First-principles data

α-Ti [No. 194]; LAK; theoretical band gap: 0.00 eV; vs measured: band gap 0 eV (a metal, no gap)
Cu5PdNi2 [No. 139]; EAM (force field); volume: 12.0 Å³/atom
Ni8Zn [No. 139], +1% uniaxial strain along [110]; PBEsol; lattice constant a: 7.419 Å; lattice constant c: 3.474 Å; density: 9.293 g/cm³; mean distance to the nearest neighbour: 2.439 Å; shortest distance from Ni to its first shell of neighbours: 2.422 Å; longest distance from Ni to its first shell of neighbours: 2.509 Å
Pd12AuSn3 [No. 123], +2% uniaxial strain along [001]; r2SCAN; density of states within about 0.4 eV of the Fermi level: 0.697 states/eV per atom; energy relative to the unstrained cell: 1.620 meV/atom; uniaxial stress, positive in tension: 1.673 GPa
Y3Ni2Ag3 [P-62m], -1% biaxial strain in the (0001) plane; MS1 (remark: doubtful: the average over energy may be far from the value at the Fermi level itself, and can even change the other way); density of states within about 0.2 eV of the Fermi level: 0.682 states/eV per atom
Rh5Sn3 [Cmmm], -3.6% biaxial strain in the (001) plane; PET-MAD-S 1.6 (machine-learned potential); volume: 15.4 Å³/atom
Sb5Se4 [I4/m]; PET-OMAD-S (machine-learned potential); energy of formation: 0.02 eV/atom
Pb3STe2 [Immm], +1.5% biaxial strain in the (010) plane; r2SCAN (remark: doubtful); mean electron mass: 0.17 m_e
RuPt [Pmma]; optB88-vdW; theoretical band gap: 0.00 eV
ZrTi5Ga2O2 [No. 38]; MACE-MPA-0 (machine-learned potential); volume: 14.2 Å³/atom
InAl2GaSb3As [No. 6], +2% biaxial strain in the (001) plane; PBEsol; theoretical band gap: 0.00 eV
La3Pd2Ge2 [No. 71]; vdW-DF-cx; density of states within about 0.2 eV of the Fermi level: 0.862 states/eV per atom